Computed values

Zn₅CuO₆ (space group P4̄m2) by GGA-PBEsol → net moment 0.1 μB/atom
Pt₃Fe₂Mn (space group P4/mmm) by WC → net moment 1.8 μB/atom
La2FeAlO6 (space group P4/mmm) by WC → net moment 0.4 μB/atom
Cr₂Se₃ (space group R3̄), +2.25% uniaxial strain along [0001] by DFT-LDA → net moment 0.0 μB/atom
Fe2CoNi (space group P4/mmm), +1% biaxial strain in the (100) plane by TPSS → net moment 2.0 μB/atom
MnZnO2 (space group P3m1), spins alternating (10-11) planes by GGA-PBEsol → net moment 0.0 μB/atom
NiPt₂Fe (space group P4/mmm) by DFT-LDA → net moment 1.1 μB/atom
Nd₄PbSrO₈ (space group Amm2), +3% biaxial strain in the (010) plane by HSE → net moment 0.9 μB/atom
B2 NiMn (space group Pm-3m) by GGA-PBE → net moment 2.2 μB/atom
Cr₄TaHf (space group P6₃/mmc) by GGA-PBE → net moment 0.0 μB/atom
Co₈Ta₃Ti (space group P4̄m2) by GGA-PBEsol → net moment 0.2 μB/atom
SbFeO₂F₂ (space group C2/c) by PBE+U → net moment 0.0 μB/atom
CrMnBa₂O₆ (space group P4/mmm) by r²SCAN (remark: not the ground state) → net moment 0.5 μB/atom
Heusler Pd₂MnSb by GGA-PBE → net moment 1.1 μB/atom; vs experimental value: saturation moment per atom = 1.1 μB (powder)
CrBaSb₂ (space group I4/mmm), at 6 GPa by WC → net moment 0.0 μB/atom
spinel MnCr2S4 (space group Fd-3m) by LAK (remark: not the ground state) → net moment 1.6 μB/atom; vs experimental value: saturation moment per atom = 0.1757 μB (single crystal, 1.8 K, SQUID magnetometry)